| compound | symmetry | system | functional | result | measured |
|---|---|---|---|---|---|
| SiAl6 | C2/m, monoclinic | - | DFT-PBEsol | cell volume per atom 16 A^3/atom | - |
| Al2PAs | R-3m, rhombohedral | - | DFT-r2SCAN | total density of states (TDOS) at EF 0.288 states/eV per atom | - |
| h-BN | P63/mmc | -2.4% biaxial strain in the (0001) plane | r2SCANh | calculated smallest direct gap 5.114 eV | BN (hexagonal layered, P63/mmc): smallest direct gap = 6.36 eV (film, 300 K, photocurrent excitation spectroscopy) |
| Cs6NiCdO2 | P-6m2, hexagonal | -1.5% biaxial strain parallel to (10-10), zero out-of-plane strain | DFT-PBE | net magnetization 0.0 μB/atom | - |
| MnFe3 | R-3m, rhombohedral | - | MEAM (force field) | B0 165 GPa | - |
| B4 MgSe | - | - | DFT-PBE | heat of formation -1.3 eV per atom | MgSe (rocksalt, Fm-3m): formation enthalpy = -272.3 kJ/mol (298 K) |
| TlAs | Pm-3m | - | SevenNet-0 (machine-learned potential) | cell volume per atom 25 A^3/atom | - |
| zinc-blende CuBr | - | under uniaxial strain of -1% in the [111] direction | DFT-PBEsol | minimum optical phonon frequency ω_min at the Γ point (imaginary modes negative) 147.1 cm-1 | - |